[r²SCAN] A15 Nb3Pt(111) slab in Pm-3n: surface formation energy = 2.57 J/m^2
[r²SCAN] NiRh3Al5O in I-4m2: ρ_calc = 6.76 g cm⁻³, decomposition energy ΔE_d (compound minus competing phases) = 51 meV/atom, cohesive energy = 5.53 eV/atom, electronic DOS g(E_F) = 0.20 per eV per atom
[r²SCAN] ScHf5O11(OH) in P2_1/c: crystal elongation from the Wulff construction = 1.14, ECS flatness = 2.53, largest {hkl} Wulff area fraction = 53 %, average surface energy of the equilibrium crystal shape = 1.01 J/m^2, E_form (5 nm NP) = -3.478 eV/atom, Wulff crystal sphericity = 0.78
[r²SCAN+rVV10] (C6H10N2)Br2 in P-1: mean atomic volume = 10.4 Å³/atom; vs experimental value: volume = 10.66 Å³/atom (100 K, diffraction)
[r²SCAN] TmRhGe(301) slab in Pnma: E_vac − E_F = 3.95 eV
[HSEsol] MgTa2N4 in Fd-3m: formation energy = -1.22 eV/atom
[r²SCAN] Zn7Ga14Ge10N32 in Pm: total magnetic moment per atom = 0.00 μB per atom
[r²SCAN+rVV10] La7BiO12 in R-3: formation energy = -3.39 eV/atom
[r²SCAN] CuTaW3S8 in P6_3/mmc: formation energy = -0.88 eV/atom
[r²SCAN] WPd3 in R-3m: mean atomic volume = 15.1 Å³/atom
[r²SCAN+rVV10] MgScInSe4 in Imma: formation energy = -1.35 eV/atom
[r²SCAN] UW23N48 in C222, (010) surface: IP = 4.67 eV
[r²SCAN+rVV10] Tl2CdGeTe4(321) slab in I-42m: surface formation energy = 0.38 J/m^2
[RPBE against the same mixture] Tb6Mg23 in Fm-3m, compare: mixture: ΔE_RPBE vs. competing-phase mixture = 12 meV/atom
[r²SCAN] Sc8ThGe2S8 in Cmcm: mean atomic volume = 19.4 Å³/atom
[GGA-PBEsol] Pt6Al3Ge2Si(30-2) slab in P2_1: E_vac − E_F = 4.45 eV